DFT results

HSE06@PBE predicts that monoclinic GeSi2N4 (space group Pm, monoclinic) (+3% [100] uniaxial strain) has a calculated minimum direct band gap of 5.172 eV.
PBE gives Y2Sc2AlN5 (space group I4/mmm) a length of lattice vector a of 3.322 Å, a c of 22.64 Å, a density of 4.847 g/cc and an avg. NN distance rNN of 2.149 Å.
LDA gives orthorhombic Y3InN4 (space group Cmmm, orthorhombic) an atomic volume of 13.6 Å³ per atom.
r²SCAN gives orthorhombic ZrTaSiGe (space group Pmm2, orthorhombic) an E_form of -0.34 eV/atom.
PBEsol predicts that a two-dimensional structure of H2CdO2 (biaxially strained in plane by +1%) has a calculated minimum direct band gap of 2.234 eV.
PBEsol predicts that trigonal Cd6SSe2Te3 (space group P3m1, trigonal) has an atomic volume of 30.2 Å³ per atom.
PBEsol gives AgPd2Sn (space group Pmm2) (remark: doubtful) an electronic density of states near the Fermi level (within about 0.2 eV) of 0.395 states/eV per atom.
PBE gives orthorhombic CoPd2Si6 (space group Immm, orthorhombic) (lattice parameters set to CoNi2Si6 values) a calculated band-gap energy of 0.00 eV.
PBE0 gives tetragonal lithium tetrachloroaluminate (space group P-4m2, tetragonal) a calculated band-gap energy of 3.70 eV.
PBEsol gives monoclinic Zr2TiPtSi4 (space group Pm, monoclinic) ((100) in-plane biaxial strain of +1%) an electronic density of states near the Fermi level (within about 0.2 eV) of 0.477 states/eV per atom.
PBE gives monoclinic Tb2Fe14Ga3C2 (space group C2/m, monoclinic) an atomic volume of 12.8 Å³ per atom.
PET-OMat-S (machine-learned potential) predicts that half-Heusler niobium iron antimonide (+4.5% [001] uniaxial strain) has an atomic volume of 18.2 Å³ per atom.
LDA predicts that Ge2Si (space group Imm2) (at 8 GPa) (remark: doubtful) has an electron effective mass of 0.24 m0.
PBEsol gives tetragonal zinc phosphide an atomic volume of 17.9 Å³ per atom. In experiments on it, the volume is 18.59 Å³/atom (diffraction).
PBE gives trigonal PbSi2C3 (space group P3m1, trigonal) a density of 6.368 g/cc, an avg. NN distance rNN of 1.939 Å, a length of lattice vector a of 3.309 Å, a c of 8.234 Å and an average distance from the Pb site to its 4 nearest neighbors of 2.199 Å.
PBE predicts that orthorhombic ScPb2TaO6 (space group Amm2, orthorhombic) ((100) in-plane biaxial strain of +1.5%) (remark: doubtful) has an electron effective mass of 0.38 m0.